PET-OMat-S (machine-learned potential) predicts that CuNiRh₂F₁₂ (space group P1̄) has a volume per atom of 12 Å3/atom.
PBEsol predicts that K₂SbNbO₆ (space group Pmm2) has a volume per atom of 13 Å3/atom.
PET-OMat-S (machine-learned potential) predicts that LaNi2Si2 (space group I4/mmm) has a volume per atom of 16 Å3/atom.
MEAM (force field) gives TiAl3-type VPd₃ (-1.2% biaxial strain in the (001) plane) a volume per atom of 14 Å3/atom. Measurements on unstrained VPd3 (I4/mmm) find a volume of 14.34 Å³/atom (diffraction).
MEAM (force field) predicts that Fe₆Co (space group C2/m) (-0.5% uniaxial strain along [001]) has a volume per atom of 12 Å3/atom.
PET-OMat-S (machine-learned potential) predicts that wurtzite AlN (space group P63mc) (-0.75% uniaxial strain along [11-20]) has a volume per atom of 11 Å3/atom. In experiments on unstrained AlN (P63mc), the volume is 10.43 Å³/atom (diffraction).
PBEsol predicts that ordered In₀.₇₅Ga₀.₂₅P (space group Pmm2) (+1.5% biaxial strain in the (001) plane) has a volume per atom of 24 Å3/atom.
EAM (force field) gives Fe3Pd5 (space group Pmm2) a volume per atom of 14 Å3/atom.
PBEsol predicts that Al₃BN₄ (space group P3m1) has a volume per atom of 9 Å3/atom.
MACE-MPA-0 (machine-learned potential) predicts that Ba₂LaCu₂TlO₇ (space group Pmm2) (+0.5% uniaxial strain along [001]) has a volume per atom of 15 Å3/atom.
LDA predicts that Au₂P₃ (space group C2/m) (at 1.5 GPa) has a volume per atom of 18 Å3/atom. As measured, Au2P3 (C2/m) at ambient pressure has a volume of 18.77 Å³/atom (diffraction).
MACE-MPA-0 (machine-learned potential) predicts that ScPb2NbO6 (space group Amm2) (-1.5% biaxial strain in the (100) plane) has a volume per atom of 14 Å3/atom.
PET-OMAD-S (machine-learned potential) gives Ta₃W₂Cr₃N₄ (space group P4mm) a volume per atom of 11 Å3/atom.
PBE predicts that B20 RuGe (space group P213) has a volume per atom of 15 Å3/atom.
MACE-MPA-0 (machine-learned potential) gives ordered Sc₀.₆₂₅Al₀.₃₇₅N (space group Pm) (Pm order with 33% unlike pairs) a volume per atom of 10 Å3/atom.
MACE-MPA-0 (machine-learned potential) gives ScGaP₂O₈ (space group P4̄) a volume per atom of 18 Å3/atom.
MEAM (force field) predicts that rock-salt NbC (space group Fm-3m) (+1.6% biaxial strain in the (001) plane) has a volume per atom of 12 Å3/atom. As measured, unstrained NbC (Fm-3m) has a volume of 11.16 Å³/atom (diffraction).
LDA gives orthorhombic Na₂CrO₄ (space group Cmcm) (remark: doubtful) a volume per atom of 13 Å3/atom. As measured, it has a volume of 13.84 Å³/atom (diffraction).
PET-MAD-S 1.6 (machine-learned potential) predicts that Na (space group P6₃/mmc) has a volume per atom of 38 Å3/atom. When it is measured, the volume is 37.81 Å³/atom (5 K, diffraction).
LDA gives YSc₂InN₄ (space group I4̄m2) (-1% uniaxial strain along [110]) a volume per atom of 12 Å3/atom.
PBEsol gives A15 Cr₃Si a volume per atom of 11 Å3/atom. In experiments on Cr3Si (Pm-3n), the volume is 11.81 Å³/atom (diffraction).
non-SCC DFTB (tight binding) predicts that willemite-II Si₃N₄ has a volume per atom of 10 Å3/atom. When Si3N4 (P63/m) is measured, the volume is 10.40 Å³/atom (295 K, diffraction).
revPBE+D3(BJ) predicts that Li₃Zn (space group Fm3̄m) has a volume per atom of 14 Å3/atom.
r2SCAN predicts that purple plague (AuAl2) (space group Fm-3m) has a volume per atom of 18 Å3/atom. In experiments on AuAl2 (Fm-3m), the volume is 18.00 Å³/atom (diffraction).
RPBE gives antifluorite Na₂S (space group Fm3̄m) (+1.6% biaxial strain in the (001) plane) a volume per atom of 26 Å3/atom. Experimentally, unstrained Na2S (Fm-3m) has a volume of 23.39 Å³/atom (diffraction).
PBE+D4+SOC predicts that ordered HgS₀.₅Te₀.₅ (space group P4̄m2) (+1% uniaxial strain along [001]) has a volume per atom of 30 Å3/atom.
PET-OMat-S+D3(BJ) (machine-learned potential) gives CuPt-ordered GaAlAs2 (space group R3m) a volume per atom of 23 Å3/atom.
PBE predicts that IrPt₂PdSi₄ (space group Pm) (+3% uniaxial strain along [001]) has a volume per atom of 15 Å3/atom.
PBEsol gives FeAs₄ (space group C2/c) (+4.5% biaxial strain in the (100) plane) a volume per atom of 19 Å3/atom.
PBEsol predicts that stannite Cu2CdSnSe4 (space group I-42m) (-0.5% biaxial strain in the (001) plane) has a volume per atom of 24 Å3/atom. Experimentally, unstrained Cu2CdSnSe4 (I-42m) has a volume of 24.26 Å³/atom (diffraction).
optB88-vdW predicts that TiGeO₄ (space group Cmmm) (+1.6% biaxial strain in the (001) plane) has a volume per atom of 11 Å3/atom.
PBE predicts that ordered Hf₀.₅Zr₀.₅SiO₄ (space group P2) has a volume per atom of 11 Å3/atom.